First-principles data

| Formula | Space group | Case | Method | Result | lab value |
|---|---|---|---|---|---|
| tetragonal platinum monosulfide | - | - | evGW0@r2SCAN | calculated minimum direct band gap 1.466 eV | band gap 0.64 eV (thermal gap) |
| RbSrCO3F | P-6m2 | +1% (10-10) biaxial strain | HSE06 | calculated minimum direct band gap 5.915 eV | - |
| CsCdYF6 | P312 | - | HSE06 | calculated minimum direct band gap 7.211 eV; G_VRH 9.00 GPa; Hill-averaged Young's modulus 23.91 GPa; elastic constant C11 52.00 GPa; elastic constant C12 31.89 GPa; elastic constant C13 13.63 GPa | - |
| Cs2KBr3 | P-3m1 | - | HSE03 | calculated minimum direct band gap 5.157 eV | - |
| Al4P3Sb | Amm2 | +2% uniaxial strain along [100] | B1WC | calculated minimum direct band gap 1.361 eV | - |
| ordered In0.25Ga0.5Al0.25Sb | Amm2 | -3% (100) biaxial strain | HSE06 | calculated minimum direct band gap 0.671 eV; E(ε) − E(0) 20.00 meV atom⁻¹; mean in-plane stress σ_∥ (positive = tensile) -3.634 GPa | - |
| ScCuTe2 | P-421m | - | RS-DDH | calculated minimum direct band gap 0.756 eV | - |
| hexagonal cadmium selenide | - | +1.5% strain applied along the [11-20] axis | TPSSh | calculated minimum direct band gap 1.368 eV | unstrained CdSe (wurtzite, P63mc): band gap 1.73 eV |
| C2Br4S2 | P21/c | - | evGW0@r2SCAN | calculated minimum direct band gap 4.583 eV | - |
| LiScAuIn | F-43m | - | AM05 | calculated minimum direct band gap 0.987 eV | - |
| Y2S2Se | Immm | +4.5% shear strain between [010] and [100] | HSE06 | calculated minimum direct band gap 3.147 eV | - |
| ordered Hg0.25Zn0.75Se0.25Te0.75 | R3m | - | HSE06 | calculated minimum direct band gap 0.715 eV; harmonic average of the effective mass of holes over crystal directions 0.212 m_0 | - |
| Ba4PoTe3 | Pm-3m | - | HSE06 | calculated minimum direct band gap 2.249 eV | - |
| AlRhF6 | R-3 | +1.5% strain applied along the [1-100] axis | r²SCAN | calculated minimum direct band gap 2.452 eV | - |
| Rb2BiSbO4 | C2 | -1.5% strain applied along the [100] axis | RS-DDH+SOC | calculated minimum direct band gap 3.830 eV | - |
| NaAlGeO4 | I-4 | - | HSE06 | calculated minimum direct band gap 6.156 eV | - |
| Mg3SnS2Te2 | P3m1 | at 6 GPa | evGW@r2SCAN | calculated minimum direct band gap 2.071 eV | - |
| ZnGa4P4S | R3m | - | HSE06 | calculated minimum direct band gap 2.402 eV | - |
| ordered ZnS0.25Se0.5Te0.25 | P-4m2 | - | HISS+SOC | calculated minimum direct band gap 2.284 eV; harmonic average of the effective mass of holes over crystal directions 0.321 m_0 | - |
| SrAlGaB2O7 | R3 | - | optPBE-vdW | calculated minimum direct band gap 4.196 eV | - |
| SnBi4Se7 | P-3m1 | - | HSE06 | calculated minimum direct band gap 0.728 eV; harmonic average of the effective mass of holes over crystal directions 0.303 m_0 | - |
| ScAgSe2 | C2/m | - | r2SCANh | calculated minimum direct band gap 2.131 eV | - |
| rock-salt calcium telluride | Fm-3m | - | PBEsol0 | calculated minimum direct band gap 4.209 eV | - |
| LiNbO3-type ZnSnO3 | R3c | - | HSE06 | calculated minimum direct band gap 3.136 eV | band gap 3.4 eV |
| ordered Mg0.5Zn0.5Se0.75Te0.25 | Cm | - | B1WC | calculated minimum direct band gap 1.608 eV | - |
| Pb3Zn3SeTe5 | P3m1 | 1.5 GPa | HSE06 | calculated minimum direct band gap 1.015 eV | - |
| MgO2 | Cmcm | - | OFR2 | calculated minimum direct band gap 2.536 eV | MgO2 (Pa-3): optical gap 4.41 eV (nanostructure, UV-Vis absorption) |
| ordered Mg0.5Zn0.5O | C2/m | -3% strain applied along the [010] axis | HSEsol | calculated minimum direct band gap 4.229 eV | Mg0.5Zn0.5O (alloy, P63mc): band gap 4.5 eV (film) |
| ordered Ga0.5Al0.5N | P-4m2 | 5 GPa | M05 | calculated minimum direct band gap 5.283 eV | - |
| KNa2P | Fm-3m | - | HSE06 | calculated minimum direct band gap 1.681 eV; harmonic average of the effective mass of holes over crystal directions 0.385 m_0 | - |
| calcium pyrotantalate | Fd-3m | -3% strain applied along the [111] axis | HSE06 | calculated minimum direct band gap 3.720 eV; E(ε) − E(0) 10.75 meV atom⁻¹; longitudinal stress in uniaxial tension (+) or compression (−) -8.984 GPa | - |
| KO4Cl | I-42m | - | HSE06 | calculated minimum direct band gap 8.029 eV | KO4Cl (Pnma): band gap 6.0 eV (approximate value) |